First-principles data

Sr14Fe14O39 in P1 by r2SCAN+U → magnetic moment 0.00 μB/atom
Ca2Zn3Sn in Fmmm, No. 69 by DFT (r2SCAN) → ρ × λ (worst axis) 29.5 ×10⁻¹⁶ Ω m²
Ti5FeIr4 in P4/mmm, 193Ir Mössbauer spectrum by DFT (r2SCAN) → mean isomer shift δ with respect to metallic iridium 1.30 mm/s
Sc2CoP in P21/m, No. 11 by DFT (r2SCAN) → width of the hyperbolic frequency range 0.00 eV, mean imaginary dielectric constant ε₂ due to interband transitions at wavelengths of 800 to 2500 nm 30
La2Cu2Ga3 in C2/m, No. 12 by DFT (r2SCAN) → reflectivity (450 nm) 56 %, reflectivity (550 nm) 56 %, reflectivity (633 nm) 56 %, reflectivity (650 nm) 56 %
Ir2MnGa in P4/mmm, No. 123 by DFT (r2SCAN) → average Bader volume of Ir 18.2 Å³, average Bader volume of Mn 9.2 Å³, average Bader volume of Ga 9.9 Å³
La3Ag4Ga4 in Immm, No. 71 by DFT (r2SCAN) → incompressibility 70 GPa
La10Tc2Br15 in P-1, No. 2 by r2SCAN+rVV10 → shortest La–Tc distance 2.42 Å, shortest La–Br distance 3.01 Å
La2AuGa in P4/mmm, No. 123 by DFT (r2SCAN) → reflectivity (450 nm) 59 %, reflectivity (550 nm) 61 %, reflectivity (633 nm) 62 %, reflectivity (650 nm) 63 %
Pb5Ge3O11 in P3 by r2SCAN shifted to the HSE06 gap → n(E ⊥ c) at 589 nm 2.11, refractive index along the c axis at 589 nm 2.12 [expt.: refractive index = 2.12 (at 632.8 nm, in the basal plane), refractive index = 2.142 (mean index)]
Tl2Ca2O5 in Cmc21, No. 36 by hybrid DFT (HSE06) → calculated minimum direct energy gap 2.32 eV, calculated E_gap with SO coupling 2.07 eV, calculated Eg^dir (with SOC) 2.32 eV
ScIBr3 in P-1, No. 2 by r2SCAN+rVV10 → per-atom electron population of the occupied Sc(3d) states 1.6, per-atom electron population of the occupied I(5p) states 5.0, DOS-weighted average of E − E_VBM over occupied I 5p states -1.53 eV, per-atom electron population of the occupied Br(4p) states 5.4, DOS-weighted average of E − E_VBM over occupied Br 4p states -2.42 eV
C22H24Eu2O16 in P-1, No. 2 by r2SCAN+rVV10 → depth of the opposite-spin VBM below the overall VBM 0.04 eV, conduction band edge splitting ΔEc between spin channels 3.28 eV
MgSi in P21/m, No. 11 by DFT (r2SCAN) → reflectivity (450 nm) 59 %, reflectivity (550 nm) 49 %, reflectivity (633 nm) 49 %, reflectivity (650 nm) 50 %
BaSnTe2 in P21/c by r2SCAN+rVV10 → n-type DOS effective mass 0.93 m_e, effective density of states in the conduction band at room temperature 2.3e+19 cm^-3, energy of the next conduction band above the lowest one 0.00 eV, hole eff. mass 0.93 m_e, density-of-states mass md* for holes 2.5 m_e, Nv at room temperature 9.7e+19 cm^-3
LaMgZn2Ga2 in P-3m1, No. 164 by DFT (r2SCAN) → formation energy from the elements -0.47 eV per atom